Simulation summary

- tetragonal lithium yttrium telluride (LiYTe₂) in I4₁/amd, no. 141: PET-OMat-S (machine-learned potential) lowest zone-center optical phonon frequency (negative if imaginary) 47.79 cm^-1
- trigonal Hg₄Zn₂Se₅Te in P3m1, no. 156, biaxial ε∥ = +3%, (101̄0) plane: PET-MAD-S 1.6 (machine-learned potential) mean atomic volume 29.0 Å3/atom
- orthorhombic Ga₂ZnGeN₄ in Pmm2, no. 25: rVV10 theoretical band gap Eg 0.39 eV [experiment: Ga2ZnGeN4 (alloy, P63mc): band gap 3.02 eV]
- tetragonal VPt intermetallic in P4/mmm, no. 123, biaxial ε∥ = -1%, (001) plane: MEAM (force field) E_strained − E_unstrained 5.907 meV per atom, half-trace of the in-plane stress tensor (compression negative) -6.249 GPa
- triclinic Hg₂AsI₂ in P1̄, no. 2: r2SCAN+D3(BJ) mh* (harmonic average over directions) 0.829 m_e
- BaPdHgGa in R3m: PET-MAD-S 1.6 (machine-learned potential) lowest zone-center optical phonon frequency (negative if imaginary) 75.38 cm^-1
- Pb4Se2STe in Cmmm: hybrid DFT (HSE06) mean atomic volume 29.8 Å3/atom
- tetragonal Mg₂SSe in P4̄m2, no. 115, biaxial ε∥ = +0.5%, (100) plane: DFT (PBEsol) lowest zone-center optical phonon frequency (negative if imaginary) 96.50 cm^-1, direction-averaged lattice contribution to the thermal conductivity at 300 K 15.33 W m-1 K-1, lattice thermal conductivity perpendicular to the c axis at 300 K 16.55 W m-1 K-1, lattice thermal conductivity parallel to c (300 K) 12.90 W m-1 K-1, mean phonon thermal conductivity κph at 300 K, excluding phonon-isotope scattering 16.25 W m-1 K-1
- tetragonal titanium molybdenum carbide (Ti₂Mo₂C₃) in I4/mmm, no. 139: DFT (PBEsol) lowest zone-center optical phonon frequency (negative if imaginary) 175.3 cm^-1, phonon-limited basal-plane resistivity at 300 K 30.10 μΩ·cm, c-axis electron-phonon resistivity at 300 K 53.31 μΩ·cm, electron-phonon coupling constant λ 0.749, mean free path of electrons at 300 K 3.239 nm
- monoclinic Pd₃Sn₄ intermetallic in C2/m, no. 12: DFT (PBEsol) E_form -0.51 eV per atom
- tetragonal BeCd₃N₂O in P4/mmm, no. 123: DFT (PBEsol) mean atomic volume 12.9 Å3/atom
- tetragonal indium aluminum nitride (In₂AlN₃) in I4̄m2, no. 119, biaxial ε∥ = +1.5%, (001) plane: evGW0@PBEsol theoretical band gap Eg 1.20 eV